Calculated properties

* wurtzite MgO (space group P6_3mc): PBE cell volume per atom 12.2 A^3/atom [experiment: MgO (Fm-3m): volume 9.34 Å³/atom (diffraction)]
* TiMo3S8 (space group P-6m2), -2% biaxial strain in the (0001) plane: PBE (remark: doubtful: the average over energy may be far from the value at the Fermi level itself, and can even change the other way) electronic density of states near the Fermi level (within about 0.4 eV) 0.130 states/eV per atom